Task: estimate the rMS-RPBEl result for InAg7 in Fmmm.
Answer: volume 17.8 Å³/atom

Q: What does PBEsol give for PdCoFe14 in I4/mmm?
A: The energy of formation is 0.03 eV/atom.

Q: What does HSE06 give for Ni5Lu in P6/mmm (uniaxially strained by +1% along [0001]) (remark: doubtful)?
A: The volume is 13.4 Å³/atom.
Experiment gives unstrained Ni5Lu (P6/mmm) a volume of 13.39 Å³/atom (diffraction).

Q: What does PBEsol give for NiMo4Ru in P3m1?
A: The density is 10.44 g/cm³, the mean distance to the nearest neighbour is 2.667 Å, the lattice constant a is 2.708 Å, the lattice constant c is 13.61 Å and the mean distance from the Ru site to its 12 nearest neighbours is 2.711 Å.

Task: estimate the optPBE-vdW result for hexagonal niobium diboride (strained +4.5% in shear between [11-20] and [0001]).
Answer: reflectance at 589 nm 71.51 %, refractive index at 589 nm 1.885, extinction coefficient at 589 nm 4.259, refractive index at 193 nm 2.380 and extinction coefficient at 193 nm 2.327

Task: estimate the LAK result for Ge8SiC7 in P3m1 (at 0.5 GPa).
Answer: density of states within about 0.4 eV of the Fermi level 0.222 states/eV per atom

Task: estimate the SOGGA11 result for Zr3TiC2Ga2 in P3m1 (on the lattice of Zr3TiC2Sn2).
Answer: density of states within about 0.2 eV of the Fermi level 0.345 states/eV per atom

Task: estimate the LDA+SOC result for LaKBr4 in P4/mmm.
Answer: bulk modulus 30 GPa

Task: estimate the r²SCAN+rVV10 result for FeI3 in C2/m.
Answer: volume 35.1 Å³/atom

Task: estimate the r2SCAN result for GaTi2N in R-3m.
Answer: calculated band gap 0.00 eV

Task: estimate the PBEsol result for CaAt2 in P-3m1.
Answer: mean electron mass 0.20 m_e

Task: estimate the SevenNet-l3i5 (machine-learned potential) result for Cu4CaSrO6 in P21/m.
Answer: energy of formation -1.34 eV/atom